DFT results

crystal  space group  case  functional  remark  result  observed
SnS2 (tin disulfide)  -  2D form  DFT (PBEsol)  -  ionization potential 6.75 eV  -
WMoTe4 (tungsten molybdenum telluride)  -  2D form  DFT (PBE)  -  ionization potential 4.81 eV  -
intermetallic La2Ni2In  Pbam  -  DFT (PBE)  -  total magnetic moment per atom 0.00 Bohr magnetons per atom  -
paraelectric SnPS3  -  -  PET-OMat-S (machine-learned potential)  -  volume per atom 24.2 Å^3/atom  volume = 22.66 Å³/atom (diffraction)
Ti4AlN3 MAX phase  -  +1.6% biaxial strain in the (0001) plane  DFT (PBEsol)  -  calculated energy band gap 0.00 eV  unstrained Ti4AlN3 (P63/mmc): band gap = 0 eV (a metal, no gap)
BaSrHf2O6 (barium strontium hafnium oxide)  P4/mmm  +2% biaxial strain in the (001) plane, other dimensions held  DFT (PBE)  -  average nearest-neighbour interatomic distance 2.283 Å; minimum first-shell coordination distance d_min of O 2.066 Å; largest O–ligand distance in the first coordination shell 2.134 Å  -
HfTiO4 (hafnium titanate)  C2  -1% biaxial strain in the (001) plane  optB88-vdW  -  volume per atom 12.9 Å^3/atom  -
GaAlAs2 (gallium aluminum arsenide)  P3m1  +1% biaxial strain in the (0001) plane  AM05  -  ΔE vs. the undeformed cell 2.080 meV per atom; avg. in-plane stress (+ = tension) 1.538 GPa  -
SrNiCO4  Ccc2  -  DFT (r2SCAN)  -  largest atomic spin magnetic moment 1.590 μ_B  -
PbSnCl6 (lead tin chloride)  Pmma  -  rVV10  doubtful  electronic density of states near the Fermi level (within about 0.4 eV) 0.603 states/eV per atom  -
Mn5Si3-type Y5Si3  -  -1.5% uniaxial strain along [0001], other dimensions held  DFT (LDA)  -  calculated energy band gap 0.00 eV  unstrained Y5Si3 (P63/mcm): band gap = 0 eV (a metal, no gap)
Li2BiNbO6 (lithium bismuth niobium oxide)  R3  +0.5% uniaxial strain along [0001]  DFT (LDA)  -  calculated smallest valence-to-conduction band gap at the same k-point 1.682 eV  -
intermetallic Co2Ni3Cu2  R3m  -1% biaxial strain in the (0001) plane  EAM (force field)  -  ΔE vs. the undeformed cell 2.506 meV per atom; avg. in-plane stress (+ = tension) -3.667 GPa  -
antiperovskite Sc3InN  Pm-3m  -1.5% biaxial strain in the (001) plane  PET-MAD-S 1.6 (machine-learned potential)  -  lowest zone-centre optic mode frequency (negative when imaginary) 154.2 cm^-1  -
Mg4HgO5 (magnesium mercury oxide)  Immm  -  DFT (LDA)  -  density ρ 6.169 g/cc; average nearest-neighbour interatomic distance 2.070 Å; unit-cell edge length a 3.032 Å; unit-cell parameter b 4.306 Å; unit-cell parameter c 15.58 Å; average nearest-neighbor distance at the 6-coordinate Hg site 2.321 Å  -
intermetallic WCu  R-3m  -2.25% biaxial strain in the (0001) plane  DFT (PBE)  -  electronic density of states near the Fermi level (within about 0.2 eV) 0.589 states/eV per atom; mean Fermi velocity ⟨v_F⟩ 6.153 10⁵ m/s; ΔE vs. the undeformed cell 26.83 meV per atom; avg. in-plane stress (+ = tension) -13.80 GPa  -
In2Ga3Sb5 (indium gallium antimonide)  R3m  -  MACE-MPA-0 (machine-learned potential)  -  elastic constant C44 18.45 GPa; Hill-averaged Poisson ratio 0.295; H_V (empirical estimate) 3.238 GPa; longitudinal acoustic velocity (polycrystalline average) 3.703 km s⁻¹; transverse sound velocity v_t of the polycrystalline aggregate 1.996 km s⁻¹; Debye characteristic temperature from elastic data 208.2 K  -
LaBiAl2O6  I-42m  +3.6% biaxial strain in the (001) plane  PW91  -  calculated energy band gap 2.47 eV  -
fluorite-type SrCl2  Fm-3m  +2% biaxial strain in the (001) plane  DFT (PBEsol)  -  effective mass of electrons 0.38 m₀  -
ScGe2SbS5  P3m1  -  DFT (LDA)  without LO-TO splitting  maximum zone-center phonon frequency (no LO-TO splitting) 336 cm^-1  -
4H-gold  -  -  DFT (r2SCAN)  without LO-TO splitting  maximum zone-center phonon frequency (no LO-TO splitting) 135 cm^-1  -
AgAu3O2 (silver gold oxide)  R-3m  +0.75% biaxial strain in the (0001) plane  revPBE  -  hole effective mass (harmonic mean over directions) 0.450 m₀; ΔE vs. the undeformed cell 0.578 meV per atom; avg. in-plane stress (+ = tension) 0.583 GPa  -
CdMg3SeTe3  P4/mmm  -  DFT (LDA)  doubtful: it includes the strain energy of another functional's geometry  formation enthalpy -0.75 eV/atom  -
Y2MnCoO6 (yttrium manganese cobalt oxide)  P-6m2  -  DFT (r2SCAN)  not the ground state  electronic density of states near the Fermi level (within about 0.2 eV) 0.265 states/eV per atom; electron spin polarization in an energy window around E_F -81.08 %; largest atomic spin magnetic moment 3.175 μ_B  -
Sn3SiGe4  Cm  -2.25% uniaxial strain along [010]  DFT (PBEsol)  -  electronic density of states near the Fermi level (within about 0.2 eV) 0.129 states/eV per atom; ΔE vs. the undeformed cell 3.162 meV per atom; σ_uniaxial (tensile > 0) -1.592 GPa  -
Pd  Fm-3m  -  DFT (PBE)  -  bulk modulus B 169 GPa  bulk modulus = 187 GPa (fcc)
A15 Nb3Si  -  at 2 GPa  DFT (r2SCAN)  -  volume per atom 16.4 Å^3/atom  Nb3Si (Pm-3m) at ambient pressure: volume = 18.79 Å³/atom (diffraction)
ZrMo3N4  P-3m1  -  SevenNet-0 (machine-learned potential)  -  elastic constant C44 105.5 GPa; Hill-averaged Poisson ratio 0.347; longitudinal acoustic velocity (polycrystalline average) 7.602 km s⁻¹; transverse sound velocity v_t of the polycrystalline aggregate 3.683 km s⁻¹; Debye characteristic temperature from elastic data 560.1 K  -
Co3PtSi4 (cobalt platinum silicide)  R3  +2% uniaxial strain along [0001], other dimensions held  DFT (PBEsol)  -  electronic density of states near the Fermi level (within about 0.2 eV) 0.450 states/eV per atom  -
NaPCrO4  R-3  -  PBE+U  -  unit-cell edge length a 5.012 Å; unit-cell parameter c 26.15 Å  -
Hf2NbN3  P-3m1  +4.5% uniaxial strain along [0001]  DFT (PBE)  doubtful  ΔE vs. the undeformed cell 21.77 meV per atom  -
Cd2SnSe3  P-3m1  -  SevenNet-0 (machine-learned potential)  -  shear modulus (VRH average) 21.87 GPa; VRH-averaged elastic modulus E 58.18 GPa; elastic constant C11 82.75 GPa; elastic constant C12 44.12 GPa; elastic constant C13 43.90 GPa; elastic constant C33 84.86 GPa  -